{"compound": "beta-cristobalite SiO2", "space_group": "I-42d", "system": "+3% biaxial strain in the (001) plane, other dimensions held", "method": "r2SCAN", "calculated band gap [eV]": 6.3, "experiment": "unstrained SiO2 (amorphous, fused silica): band gap 8.9 eV"}
{"compound": "rock-salt SrTe", "system": "+1.2% biaxial strain in the (110) plane", "method": "PBE0@PBE", "calculated band gap [eV]": 3.1, "experiment": "unstrained SrTe (Fm-3m): smallest direct gap 3.6 eV (optical spectroscopy)"}
{"compound": "Cd2ZnS2Se", "space_group": "I-4m2", "method": "PBEsol", "calculated band gap [eV]": 0.9}
{"compound": "Bi1 Se1 Te1 Tl1", "space_group": "C2/m", "method": "PBE", "calculated band gap [eV]": 0.4}
{"compound": "MgGeN2", "space_group": "R-3m", "system": "+3% biaxial strain in the (0001) plane, other dimensions held", "method": "PW91", "calculated band gap [eV]": 1.8, "experiment": "MgGeN2 (Pna21): band gap 4.28 eV (film, optical transmittance)"}
{"compound": "mercury sulfide (Hg2S)", "space_group": "Pn-3m", "method": "LAK", "calculated band gap [eV]": 0.0}
{"compound": "Al1 B1 P2", "space_group": "P3m1", "system": "+3% uniaxial strain along [1-100], other dimensions held", "method": "HSE06", "calculated band gap [eV]": 1.0}
{"compound": "w-BN", "space_group": "P6_3mc", "method": "r2SCAN", "calculated band gap [eV]": 5.7, "experiment": "BN (hexagonal, P63/mmc): band gap 6.0 eV"}
{"compound": "Al1 As2 B1", "space_group": "R3m", "system": "+1.6% biaxial strain in the (0001) plane, other dimensions held", "method": "PBEsol+D3(BJ)", "calculated band gap [eV]": 0.4}
{"compound": "O3-LiCoO2", "system": "-3% biaxial strain in the (10-10) plane, other dimensions held", "method": "WC", "calculated band gap [eV]": 0.9}
{"compound": "scandium indium aluminum nitride (ScInAlN3)", "space_group": "P3m1", "system": "+1% uniaxial strain along [0001]", "method": "GW (G₀W₀@PBEsol)", "calculated band gap [eV]": 2.9}
{"compound": "B1 HfC", "system": "+1% biaxial strain in the (110) plane, other dimensions held", "method": "r2SCAN", "calculated band gap [eV]": 0.0}
{"compound": "rubidium iodide (RbI)", "space_group": "Fm-3m", "system": "on the lattice of KI", "method": "HSE06", "calculated band gap [eV]": 5.1, "experiment": "unstrained RbI (Fm-3m): optical gap 5.7 eV (lowest absorption peak)"}
{"compound": "antifluorite Rb2S", "method": "HSE06@PBE", "calculated band gap [eV]": 2.9}
{"compound": "perovskite KVF3", "method": "PBE", "remark": "not the ground state", "calculated band gap [eV]": 0.7}
{"compound": "Ga2AlSb3", "space_group": "P3m1", "method": "PBEsol", "calculated band gap [eV]": 0.2}
{"compound": "pyrite-type MgTe2", "method": "HSE06", "calculated band gap [eV]": 1.8}
{"compound": "lithium copper antimonide (Li2CuSb)", "space_group": "F-43m", "system": "+2% uniaxial strain along [111], other dimensions held", "method": "PBEsol", "calculated band gap [eV]": 0.4}
{"compound": "cubic BAs", "space_group": "F-43m", "system": "-1.2% biaxial strain in the (110) plane", "method": "AM05", "calculated band gap [eV]": 0.9, "experiment": "unstrained BAs (cubic (zinc blende), F-43m): band gap 1.82 eV (single crystal, 300 K, UV-visible absorption)"}
{"compound": "B1 In1 P1 Sb1", "space_group": "R3m", "system": "+3% biaxial strain in the (0001) plane, other dimensions held", "method": "HSE06@PBE", "calculated band gap [eV]": 1.0}
{"compound": "rhombohedral GeTe", "method": "PBEsol", "calculated band gap [eV]": 0.3, "experiment": "optical gap 0.8 eV (crystalline, approximate absorption edge, probably Burstein-shifted above the true gap)"}
{"compound": "Li3Sb", "space_group": "Fm-3m", "system": "-0.75% uniaxial strain along [111]", "method": "PBEsol", "calculated band gap [eV]": 0.7, "experiment": "unstrained Li3Sb (β, Fm-3m): band gap 1.25 eV"}
{"compound": "rock-salt NaF", "space_group": "Fm-3m", "system": "at 1.5 GPa", "method": "GW (G₀W₀@PBEsol)", "calculated band gap [eV]": 10.8, "experiment": "NaF (Fm-3m) at ambient pressure: band gap 11.5 eV"}
{"compound": "B2 N1 P1", "space_group": "P3m1", "system": "at 4.5 GPa", "method": "HSE06", "calculated band gap [eV]": 1.1}